DFT results

Within HSE06 hybrid DFT, MnNi5 [Cmmm] is found to have a formation energy of -0.2 eV/atom.
Within PET-OMAD-S (machine-learned potential), ordered Sb0.5As0.5Bi3 [R3m, no. 160] is found to have a formation energy of 0.0 eV/atom.
Within PBEsol+D3, MgGa2S4 [P-42m, no. 111] is found to have a shear modulus (Hill average) of 23.97 GPa, a Young's modulus (Hill average) of 62.25 GPa, an elastic constant C11 of 76.30 GPa, an elastic constant C12 of 56.17 GPa and an elastic constant C13 of 35.74 GPa.
Within HSE06 hybrid DFT, Cu2GaGe3 [P-4m2, no. 115] is found to have a volume of 17 Å³/atom.
Within mBEEF, SrCaAg2Ni2Si4 [C222, no. 21] is found to have a formation energy of -0.3 eV/atom.
Within PBEsol0, AgBiO2 [C2/m, no. 12] is found to have a highest zone-centre vibration of the computed cell of 623.6 cm⁻¹.
Within HSE06 hybrid DFT, SbGa2Al2N5 [R3m, no. 160] is found to have a calculated band gap of 0.0 eV.
Mg4HgSTe4 [R3m, no. 160] was studied in HSE06 hybrid DFT, where its volume equals 32 Å³/atom.
SrNiCuGa [R3m, no. 160] was studied in PET-OMat-S (machine-learned potential), where its elastic constant C44 equals 13.11 GPa, its Poisson's ratio (Hill average) equals 0.307, its longitudinal speed of sound in a polycrystal equals 4.066 km/s, its transverse speed of sound in a polycrystal equals 2.144 km/s and its elastic Debye temperature equals 261.2 K.
CuAgCdGeS2Te2 [C2, no. 5] (constrained to the CuAgCdSiS2Te2 lattice) was studied in GW (G0W0 from HSE06), where its calculated smallest direct gap equals 0.855 eV.
SnGe2Si2 [Cm] was studied in r2SCAN meta-GGA (remark: without LO-TO splitting), where its highest zone-center phonon frequency equals 465 cm-1.
NiAs-type IrSn [P63/mmc] was studied in HSE06 hybrid DFT, where its density of states within about 0.4 eV of the Fermi level equals 0.324 states/eV per atom.
Cr2InB2 [Cmmm, no. 65] was studied in SevenNet-l3i5 (machine-learned potential), where its formation energy equals -0.3 eV/atom.
GaSb (pressurized to 3 GPa) was studied in DFT (PBEsol) (remark: without LO-TO splitting), where its highest zone-center phonon frequency equals 237 cm-1. Experiment gives GaSb (F-43m) a highest zone-centre phonon of 226 cm⁻¹ (by Raman scattering, on a bulk sample).
Ca2Pd2In [Immm, no. 71] was studied in PET-OMAD-S (machine-learned potential), where its shear modulus (Hill average) equals 27.23 GPa, its Young's modulus (Hill average) equals 71.87 GPa, its Poisson's ratio (Hill average) equals 0.320, its longitudinal speed of sound in a polycrystal equals 4.117 km/s, its transverse speed of sound in a polycrystal equals 2.119 km/s and its elastic Debye temperature equals 250.8 K.
defect chalcopyrite CdAl2Se4 [I-4] (on the lattice of MgAl2Se4) was studied in DFT (PBEsol), where its static dielectric constant equals 9.
Within EAM (force field), Ag8CuNi [Cmmm, no. 65] (under biaxial strain of +3% in the (001) plane, other dimensions fixed) is found to have an energy relative to the unstrained cell of 19.29 meV/atom and a mean in-plane stress, positive in tension of 5.884 GPa.
SrAl2S4 [I422] was studied in optB88-vdW, where its formation energy equals -1.7 eV/atom.
Within HSE06+D3(BJ), 1T-TaS2 (uniaxially strained by +1.2% along [11-20]) is found to have a volume of 18 Å³/atom. When unstrained TaS2 (Fmm2) is measured, the volume is 35.06 Å³/atom (diffraction).
Within PBEsol+SOC, NbV2Au9 [P-3m1] (remark: doubtful) is found to have a net magnetic moment of 0.5 μB/atom.
NaBiSe2 [R-3m] was studied in MACE-MPA-0 (machine-learned potential), where its volume equals 28 Å³/atom.
orthorhombic CaZrO3 [Pnma] was studied in HSE03, where its calculated band gap equals 5.4 eV.
Y2Ti2SiGe [Imma] was studied in HSE06 hybrid DFT, where its density of states within about 0.4 eV of the Fermi level equals 0.694 states/eV per atom, its shear modulus (Hill average) equals 53.67 GPa, its Young's modulus (Hill average) equals 135.7 GPa, its highest zone-centre vibration of the computed cell equals 303.9 cm⁻¹, its energy of mixing from YTiGe and YTiSi in the P4/nmm structure equals 0.385 meV/atom and its Poisson's ratio (Hill average) equals 0.264.
Within DFT (PBEsol), Mg2Cd2Zn2Se3S3 [P1, no. 1] is found to have a mean electronic relative permittivity of 5.906 and a long-wavelength refractive index (mean over directions) of 2.430.
Within DFT (PBEsol), SrCaAuP [F-43m, no. 216] is found to have a calculated smallest direct gap of 0.700 eV.
Within PET-OMAD-S (machine-learned potential), ReIr5 [Cmmm, no. 65] (under biaxial strain of +3% in the (001) plane, other dimensions fixed) (remark: without LO-TO splitting) is found to have a highest zone-center phonon frequency of 180 cm-1.
HfTiRh2As2 [P-4m2] was studied in DFT-LDA, where its volume equals 17 Å³/atom.
Within DFT (PBEsol), BaNbBiO6 [P312] is found to have an elastic constant C13 of 45.25 GPa, an elastic constant C33 of 79.14 GPa, an elastic constant C44 of 28.26 GPa, a Poisson's ratio (Hill average) of 0.332, a longitudinal speed of sound in a polycrystal of 4.446 km/s and a transverse speed of sound in a polycrystal of 2.228 km/s.
ordered AlP0.6As0.4 [I-4m2, no. 119] was studied in HSE06 hybrid DFT, where its calculated smallest direct gap equals 2.332 eV.
Ti6Mn3TlIn2 [Cmmm, no. 65] was studied in vdW-DF3-opt2, where its density of states within about 0.4 eV of the Fermi level equals 0.646 states/eV per atom.
RbLi2YCl6 [R-3, no. 148] (pressurized to 4 GPa) was studied in r2SCAN+D3(BJ)-ATM, where its lowest optical phonon at the zone centre (negative if imaginary) equals 53.46 cm⁻¹, its mean electronic relative permittivity equals 2.685, its long-wavelength refractive index (mean over directions) equals 1.639 and its birefringence (extraordinary less ordinary index) equals -0.077.
Within WC, YInSSe [R3m] (remark: doubtful: it includes the strain energy of another functional's geometry) is found to have a formation energy of -1.4 eV/atom.